{"formula": "Pb2CGe", "sg": "R3m", "xc": "SCAN", "density of states at the Fermi level [states/eV per atom]": 0.236, "mean Fermi velocity [10⁵ m/s]": 8.465}
{"formula": "rhombohedral bismuth ferrite", "sg": "#161", "case": "(0001) in-plane biaxial strain of +2.25%, no out-of-plane cell relaxation", "xc": "SevenNet-l3i5 (machine-learned potential)", "energy relative to the unstrained cell [meV/atom]": 11.86, "mean in-plane stress, positive in tension [GPa]": 6.230}
{"formula": "Al7SrBaGe", "sg": "#99", "case": "(001) in-plane biaxial strain of +3%, no out-of-plane cell relaxation", "xc": "PET-OMat-S (machine-learned potential)", "energy relative to the unstrained cell [meV/atom]": 13.14, "mean in-plane stress, positive in tension [GPa]": 2.804}
{"formula": "SiGe", "sg": "P63/mmc", "xc": "PET-MAD-S 1.6 (machine-learned potential)", "bulk modulus [GPa]": 84}
{"formula": "GeO2 (germanium dioxide)", "sg": "#20", "case": "(001) in-plane biaxial strain of -2%", "xc": "PBE", "remark": "doubtful", "hole mass (harmonic mean over directions) [m_e]": 3.970}
{"formula": "BeCl2 (beryllium chloride)", "sg": "#164", "case": "uniaxial [1-100] strain of +0.8%", "lab value": "unstrained BeCl2 (Ibam): volume 22.58 Å³/atom (diffraction)", "xc": "PBE+D3(BJ)", "volume [Å³/atom]": 17.4}
{"formula": "Au", "sg": "Im-3m", "xc": "r2SCAN", "mean Fermi velocity [10⁵ m/s]": 14.58, "elastic constant C11 [GPa]": 142.0, "elastic constant C12 [GPa]": 151.9, "elastic constant C44 [GPa]": 55.82}
{"formula": "SnSiO4", "sg": "#65", "case": "(100) in-plane biaxial strain of -4.5%, no out-of-plane cell relaxation", "xc": "rigid-ion Morse (force field)", "remark": "without LO-TO splitting", "highest zone-center phonon frequency [cm-1]": 1075}
{"formula": "Si2SnGe", "sg": "#115", "xc": "MACE-MPA-0 (machine-learned potential)", "elastic constant C44 [GPa]": 36.50, "Poisson's ratio (Hill average)": 0.313, "Vickers hardness (empirical estimate) [GPa]": 4.523, "longitudinal speed of sound in a polycrystal [km/s]": 5.128, "transverse speed of sound in a polycrystal [km/s]": 2.675, "elastic Debye temperature [K]": 306.6}
{"formula": "Cu3NiAs2", "sg": "#115", "case": "lattice fixed to that of PtCu3As2", "xc": "SCAN", "density of states within about 0.2 eV of the Fermi level [states/eV per atom]": 0.416}
{"formula": "cubic perovskite BiAlO3", "sg": "Pm-3m", "case": "started as R-3m", "xc": "MACE-MPA-0 (machine-learned potential)", "formation energy [eV/atom]": -2.16}
{"formula": "VPbGd3O8", "sg": "#63", "xc": "PBE+U", "net magnetic moment [μB/atom]": 0.00}
{"formula": "Fe4NbSc", "sg": "#187", "case": "under 2.5 GPa pressure", "xc": "revPBE", "density of states within about 0.4 eV of the Fermi level [states/eV per atom]": 1.002, "spin polarisation near the Fermi level [%]": -2.54, "largest spin moment on one atom [μB]": 1.791}
{"formula": "Bi4AsO4I", "sg": "#12", "xc": "SevenNet-0 (machine-learned potential)", "volume [Å³/atom]": 20.6}
{"formula": "ZnHgTe2", "sg": "#156", "case": "uniaxial [0001] strain of +1%", "xc": "PBEsol", "volume [Å³/atom]": 31.3}
{"formula": "NaMoCs2F6", "sg": "#225", "xc": "PBE", "shear modulus (Hill average) [GPa]": 16.60, "Young's modulus (Hill average) [GPa]": 42.76, "elastic constant C11 [GPa]": 51.60, "elastic constant C12 [GPa]": 24.55, "elastic constant C44 [GPa]": 19.04, "largest spin moment on one atom [μB]": 1.706}
{"formula": "Ga2AlAs2Sb", "sg": "P3m1", "xc": "PBE", "volume [Å³/atom]": 25.7}
{"formula": "L12 Fe3Pd", "sg": "#221", "xc": "LDA", "density of states within about 0.2 eV of the Fermi level [states/eV per atom]": 1.277, "spin polarisation near the Fermi level [%]": -35.17, "largest spin moment on one atom [μB]": 2.524}
{"formula": "In2S3 (indium sulfide)", "sg": "#166", "xc": "SevenNet-l3i5+D3(BJ) (machine-learned potential)", "elastic constant C44 [GPa]": 9.67, "Poisson's ratio (Hill average)": 0.307}
{"formula": "fct FePt", "lab value": "net moment 1.7 μB/atom", "xc": "PBEsol", "net magnetic moment [μB/atom]": 1.65}
{"formula": "RuTiO3", "sg": "#161", "case": "(0001) in-plane biaxial strain of -1%", "xc": "r2SCAN", "energy relative to the unstrained cell [meV/atom]": 1.224, "mean in-plane stress, positive in tension [GPa]": -1.758}
{"formula": "In4PAs3", "sg": "#215", "xc": "PBEsol", "lowest optical phonon at the zone centre (negative if imaginary) [cm⁻¹]": 50.82}
{"formula": "In2TeSe", "case": "sheet, biaxial in-plane strain ε = +2%", "xc": "PBEsol", "ionization energy [eV]": 5.24}
{"formula": "Sc2LaS4Br", "sg": "#123", "xc": "MACE-MPA-0 (machine-learned potential)", "elastic constant C44 [GPa]": 7.32, "Poisson's ratio (Hill average)": 0.367, "longitudinal speed of sound in a polycrystal [km/s]": 4.962, "transverse speed of sound in a polycrystal [km/s]": 2.272, "elastic Debye temperature [K]": 245.1}
{"formula": "ZnHg2Pd", "sg": "#25", "case": "(001) in-plane biaxial strain of +3%, no out-of-plane cell relaxation", "xc": "optB88-vdW", "density of states within about 0.2 eV of the Fermi level [states/eV per atom]": 0.385, "mean in-plane stress, positive in tension [GPa]": 3.767}
{"formula": "Zn2SiO4 (zinc silicate)", "sg": "#139", "lab value": "Zn2SiO4 (willemite, R-3): band gap 5.4 eV", "xc": "PBE", "computed band gap [eV]": 1.48}
{"formula": "HfGe3O8", "sg": "#71", "xc": "PBE", "lowest optical phonon at the zone centre (negative if imaginary) [cm⁻¹]": 52.16}
{"formula": "ZnMgO2", "sg": "#26", "lab value": "ZnMgO2 (alloy, P63mc): band gap 4.5 eV (film)", "xc": "HSE06@PBE", "computed smallest direct gap [eV]": 3.736}
{"formula": "Pb2Ge3C5", "sg": "#5", "xc": "PBE", "formation energy [eV/atom]": 0.85}
{"formula": "ZnCd4MgTe6", "sg": "#8", "xc": "GLLB-SC", "hole mass (harmonic mean over directions) [m_e]": 0.249}
{"formula": "klockmannite copper(II) selenide", "case": "+2.4% uniaxial deformation along [0001], cell otherwise fixed", "xc": "optB88-vdW", "density of states within about 0.4 eV of the Fermi level [states/eV per atom]": 0.329}
{"formula": "K2NiF4-type barium orthostannate", "case": "(001) in-plane biaxial strain of -3.6%", "xc": "vdW-DF-C09", "remark": "without LO-TO splitting", "highest zone-center phonon frequency [cm-1]": 764}